{"formula": "NbWO5", "sg": "Pmmm", "xc": "PET-OMat-S (machine-learned potential)", "V/N [Å³/atom]": 14.3}
{"formula": "NiSi2", "sg": "Fm-3m", "experiment": "volume 13.17 Å³/atom (diffraction)", "xc": "SCAN", "V/N [Å³/atom]": 13.0}
{"formula": "hexagonal AgPbSi", "sg": "P6_3/mmc", "xc": "r²SCAN", "V/N [Å³/atom]": 21.8}
{"formula": "Si7C9", "sg": "Pmm2", "case": "at 1 GPa", "xc": "rVV10", "V/N [Å³/atom]": 13.6}